pyrochlore Gd2Ti2O7 / r2SCAN / bulk modulus 202 GPa; vs experimental value: bulk modulus 176 GPa (high-pressure X-ray diffraction)
hexagonal BN (space group P63mc) / r2SCAN+D4 / bulk modulus 397 GPa; vs experimental value: BN (cubic, F-43m): bulk modulus 400 GPa